First-principles data

[r²SCAN] Sb4Te3 (R-3m): average volume per atom = 33.3 Å3/atom
[AM05] ordered Na0.125Li0.875 (Im-3m): average volume per atom = 22.8 Å3/atom
[MACE-MPA-0 (machine-learned potential)] NbWOs6 (P-3m1): average volume per atom = 15.0 Å3/atom
[rev-vdW-DF2] In2Ga2Se3Te (Pm): average volume per atom = 28.8 Å3/atom
[HSE] Cu2Ga4P2Se3S (C2): average volume per atom = 21.0 Å3/atom
[MACE-MPA-0 (machine-learned potential)] Co2V2O7 (cobalt vanadium oxide) (C2/m): average volume per atom = 12.7 Å3/atom [measured: Co2V2O7 (P21/c): volume = 11.71 Å³/atom (diffraction)]
[GGA-PBEsol] La3Y2GaSe4 (lanthanum yttrium gallium selenide) (Cm): average volume per atom = 26.1 Å3/atom
[SOGGA] Hf5TiMo2N8 (P2/m): average volume per atom = 10.7 Å3/atom
[r²SCAN] Sc-Rh-Ni-Ga compound Sc4Rh2NiGa (R-3m): average volume per atom = 16.9 Å3/atom
[LDA] AcSbOSe2 (P4/nmm): average volume per atom = 23.9 Å3/atom
[MACE-MPA-0 (machine-learned potential)] SmScGe (samarium scandium germanide) (I4/mmm): average volume per atom = 24.2 Å3/atom
[GGA-PBEsol] Sc-Zr-Ru-Ag compound ScZrRuAg (P4mm): average volume per atom = 18.0 Å3/atom
[r²SCAN] δ′-Ti2N: average volume per atom = 12.6 Å3/atom [measured: volume = 12.58 Å³/atom (diffraction)]
[r²SCAN] HgZn4Se4Te (Cm): average volume per atom = 24.9 Å3/atom
[r²SCAN] AlMgZnSbO6 (R3): average volume per atom = 10.0 Å3/atom
[r²SCAN] Y2SiSe (I4_1/amd): average volume per atom = 24.7 Å3/atom
[MACE-MPA-0 (machine-learned potential)] Sc-Pd-Zn-Ga compound ScPd4ZnGa2 (Immm) (remark: doubtful: it relaxed to a cell whose proportions differ from the given one's by over 8%): average volume per atom = 15.5 Å3/atom
[rVV10] ZnPSeS2 (C2/m): average volume per atom = 21.8 Å3/atom
[PET-OMAD-S (machine-learned potential)] MgSnN2 (Pna21): average volume per atom = 13.9 Å3/atom
[MACE-MPA-0 (machine-learned potential)] Ti2SiN (R-3m): average volume per atom = 12.7 Å3/atom
[PET-OMAD-S (machine-learned potential)] CuGa3P2S2 (P-4m2): average volume per atom = 19.2 Å3/atom
[SOGGA11] Ba2AuP (I4/mmm): average volume per atom = 31.3 Å3/atom
[PET-OMat-S (machine-learned potential)] Ni-Au-In compound NiAuIn4 (P4/mmm): average volume per atom = 22.3 Å3/atom
[GGA-PBEsol] Mg6Y6PdPtAg2Al2 (P-6): average volume per atom = 22.3 Å3/atom